DFT results

According to DFT-PBE, tetragonal PbZrCa2O6 [P4/mmm, no. 123] (remark: without LO-TO splitting) has an ω_max(Γ) of 783 cm^-1.

At the rigid-ion Morse (force field) level, GeSi2O6 [C222] (-1.6% biaxial strain in the (001) plane) shows an energy difference ΔE with respect to the unstrained lattice of 3.161 meV atom⁻¹ and an average in-plane normal stress (+ tensile, − compressive) of -2.137 GPa.

At the Stillinger-Weber (force field) level, monoclinic ZnCd3S2Se2 [Pm, no. 6] shows an average volume per atom of 25 Å3/atom.

According to DFT-PBE, Ti2Pd2AlP [R3m] has a hole conductivity effective mass (directional harmonic mean) of 0.784 m_e.

At the DFT-PBEsol level, trigonal Ge5Si [P3m1, no. 156] (+2.25% biaxial strain in the (11-20) plane) shows an energy difference ΔE with respect to the unstrained lattice of 11.04 meV atom⁻¹ and an average in-plane normal stress (+ tensile, − compressive) of 3.348 GPa.

At the DFT-PBE level, orthorhombic Ta2O5 [Pmmn, no. 59] (-2.25% uniaxial strain along [010]) shows a computed minimum direct band gap of 3.118 eV. Experiment gives unstrained Ta2O5 (Amm2) a band gap of 4.0 eV (powder, diffuse reflectance).

At the DFT-PBE level, Ta2NbCN2 [Cm] shows an electronic density of states near the Fermi level (within about 0.4 eV) of 0.237 states/eV per atom.

According to rev-vdW-DF2, trigonal W2SeTe3 [P3m1, no. 156] (-2.4% biaxial strain in the (0001) plane) has an out-of-plane strain ε_⊥ for the (0001) orientation of 1.257 %.

According to HSE06@PBE, cotunnite HfO2 (-2.25% biaxial strain in the (100) plane) has a computed minimum direct band gap of 4.878 eV. Experimentally, unstrained HfO2 (monoclinic, P21/c) has a smallest direct gap of 5.61 eV (powder, 300 K, diffuse reflectance).

At the DFT-PBE level, a sheet of CuSnO2 shows an electronic density of states near the Fermi level (within about 0.2 eV) of 0.251 states/eV per atom and an average in-plane Young's modulus of the sheet of 52.16 N/m.

According to DFT-r2SCAN, cubic FeCu3 [Fm-3m, no. 225] (on the lattice of Ni3Fe) has an electronic density of states near the Fermi level (within about 0.2 eV) of 0.471 states/eV per atom, a mean magnitude of the group velocity on the Fermi surface of 5.352 10⁵ m/s, a spin polarization ratio near the Fermi energy of -43.20 % and a largest local magnetic moment (spin contribution) of 2.986 μ_B.

At the r2SCAN+D3(BJ) level, monoclinic Mo3WSe3Te5 [Pm, no. 6] shows an electronic density of states near the Fermi level (within about 0.4 eV) of 0.253 states/eV per atom.

According to DFT-PBE, tetragonal Mn2Mg2N [P4/mmm, no. 123] (remark: not the ground state) has a cell parameter a of 4.346 Å, a unit-cell edge length c of 3.657 Å, a ρ of 4.146 g/cc, a mean nearest-neighbour (NN) spacing of 2.169 Å, a d_min(Mn–first shell) of 1.829 Å and a distance from Mn to its farthest first-shell neighbor of 3.073 Å.

According to DFT-PBE, orthorhombic MnCr2B [Pnma, no. 62] has a largest local magnetic moment (spin contribution) of 1.310 μ_B.

According to LAK, Sc2InAl3Cd3O12 [Cm] (remark: doubtful) has a hole conductivity effective mass (directional harmonic mean) of 3.848 m_e.

According to DFT-PBE, tetragonal PtFeLaGe2 [I-4m2, no. 119] has an electronic density of states near the Fermi level (within about 0.2 eV) of 0.924 states/eV per atom, a spin polarization ratio near the Fermi energy of -37.79 % and a largest local magnetic moment (spin contribution) of 2.232 μ_B.

At the GW (G0W0 from PBEsol) level, trigonal AlGaN2 [P3m1, no. 156] (+3% biaxial strain in the (0001) plane, other dimensions held) shows a computed band gap of 3.3 eV.

According to DFT-PBEsol, trigonal AlGaInSb3 [P3m1, no. 156] (+2% uniaxial strain along [1-100]) has a cell parameter a of 4.488 Å, a unit-cell edge length c of 10.82 Å, a ρ of 5.146 g/cc, a mean nearest-neighbour (NN) spacing of 2.684 Å, a d_min(Ga–first shell) of 2.660 Å and a distance from Ga to its farthest first-shell neighbor of 2.713 Å.

According to DFT-PBEsol, tetragonal HfTi3CrN5 [I4mm, no. 107] has a magnetization M of 0.2 μB/atom.

At the DFT-PBE level, rhombohedral CoF3 [R-3c, no. 167] shows a formation enthalpy of -1.7 eV atom⁻¹. Experiment gives it a formation enthalpy of -187 kcal/mol (single crystal, 298 K).

According to DFT-PBEsol, rhombohedral InBPSb [R3m, no. 160] (at 3 GPa) has a lowest q = 0 optical phonon frequency ν_opt (minus sign if imaginary) of 58.62 cm^-1.

At the PET-OMAD-S (machine-learned potential) level, monoclinic AlIn2NAs2 [Cm, no. 8] shows a G_H of 34.67 GPa, an aggregate Young's modulus Y (VRH) of 90.34 GPa, a ν_VRH of 0.303, a Vickers hardness H_V from an empirical formula of 5.235 GPa, an isotropic aggregate V_P of 4.743 km/s and an isotropic aggregate V_S of 2.522 km/s.

According to PET-OMat-S (machine-learned potential), cubic RbGeI3 [Pm-3m, no. 221] has an average volume per atom of 43 Å3/atom. When it is measured, the volume is 43.07 Å³/atom (diffraction).

According to HSE06@PBE, CdZn3S4 [P3m1] (+4.5% shear strain between [0001] and [11-20]) has a computed band gap of 2.5 eV. In the lab, Cd0.25Zn0.75S (alloy, P63mc) shows a band gap of 3.2 eV (film, optical absorption).